We ran PBE+D3(BJ) on NbMoSe2Te2 (P-6m2, No. 187) (remark: without LO-TO splitting) and found that its highest-frequency Γ mode without LO–TO splitting is 331 cm-1.
We ran PBEsol on In3AlN3As (Pm, No. 6) (on the lattice of In3AlN3P) and found that its mean nearest-neighbour (NN) spacing is 2.097 Å and its mean bond length between the As site and its 4 nearest neighbours is 2.486 Å.
We ran PBEsol on InGaAl2N4 (P-42m) (+4.5% shear strain between [110] and [001]) and found that its mean nearest-neighbour (NN) spacing is 1.934 Å, its shortest center-to-vertex distance in the Al coordination polyhedron is 1.899 Å and its longest Al–X distance (X = first-shell neighbor) is 1.928 Å.
We ran revPBE+D3(BJ) on GaP (gallium(III) phosphide) (R-3m, No. 166) and found that its hole eff. mass (directional harmonic avg.) is 0.231 m_0. Experimentally, GaP (F-43m) has a hole mass of 0.67 m_e (300 K).
When Fe7CoNi6 (P4/mmm, No. 123) is calculated with MACE-MPA-0 (machine-learned potential), the volume is 11 Å3/atom.
When CoAgSn8 (C222, No. 21) is calculated with PBEsol, the DOS within ~0.2 eV of EF is 0.439 states/eV per atom.
We ran PBE on InAlP2 (R3m, No. 160) and found that its CBM effective mass is 0.12 m_0.
When Ir5CoSi2Ge (Pm) is calculated with r²SCAN (remark: doubtful: it includes the strain energy of another functional's geometry), the formation energy from the elements is -0.3 eV per atom.
When BaSnHf2O6 (P4/mmm, No. 123) (at 5 GPa) is calculated with LDA, the calculated minimum vertical band gap is 3.193 eV.
When ReVS3Te (P3m1, No. 156) is calculated with r²SCAN (remark: doubtful: it includes the strain energy of another functional's geometry), the formation energy from the elements is -0.5 eV per atom.
We ran TPSS on Ge2Si3 (C2/m) and found that its calculated bandgap energy is 0.5 eV.
When Ga8Te2Se3S3 (P3m1, No. 156) is calculated with PBEsol+D3(BJ), the volume is 23 Å3/atom.
We ran r²SCAN on TaNbAs2 (Imm2, No. 44) (+0.8% biaxial strain in the (100) plane) and found that its volume is 18 Å3/atom.
We ran r²SCAN on Ti3Cu2Al (Pmmn, No. 59) (+0.8% uniaxial strain along [010]) and found that its a-axis lattice constant is 2.895 Å, its unit-cell parameter b is 8.704 Å, its cell parameter along the c axis is 7.110 Å, its calculated density is 5.519 g/cm^3, its mean nearest-neighbour (NN) spacing is 2.604 Å and its shortest center-to-vertex distance in the Ti coordination polyhedron is 2.698 Å.
When ScCuCr2S4 (P4/mmm) (at 2.5 GPa) is calculated with PBE, the volume is 16 Å3/atom.
We ran LDA on TaNiSi2 (I4/mmm, No. 139) and found that its DOS within ~0.2 eV of EF is 0.743 states/eV per atom and its average vF is 3.026 10⁵ m/s.
We ran PBEsol on NbW (Cmmm, No. 65) (+0.75% uniaxial strain along [010]) and found that its longest W–X distance (X = first-shell neighbor) is 2.781 Å and its strain averaged over the two transverse directions is -0.269 %.
When ZrC (zirconium monocarbide) (P63mc, No. 186) is calculated with PBE (remark: doubtful), the DOS within ~0.2 eV of EF is 0.070 states/eV per atom.
We ran PBEsol on Ti2Se (P-3m1, No. 164) and found that its average vF is 1.850 10⁵ m/s.
When SiO2 (P213) (+1.2% uniaxial strain along [110]) is calculated with PBEsol, the strain energy per atom is 0.054 meV/atom and the uniaxial normal stress (compression negative) is 0.683 GPa.
When In2AsN (P-4m2) (-1% biaxial strain in the (001) plane) is calculated with PBE+D3(BJ), the average vF is 2.945 10⁵ m/s.
When InPS4 (I-4, No. 82) is calculated with PBEsol, the volume is 24 Å3/atom. Experiment gives it a volume of 23.87 Å³/atom (diffraction).
We ran PBE on Ba3TaTi2O9 (P4/mmm, No. 123) (+3% uniaxial strain along [110]) (remark: doubtful) and found that its DOS within ~0.4 eV of EF is 0.201 states/eV per atom and its strain energy per atom is 8.996 meV/atom.
We ran PBEsol on LaPd2Si3 (P6/mmm, No. 191) and found that its softest optical mode frequency at q = 0 (negative if unstable) is 41.91 cm-1.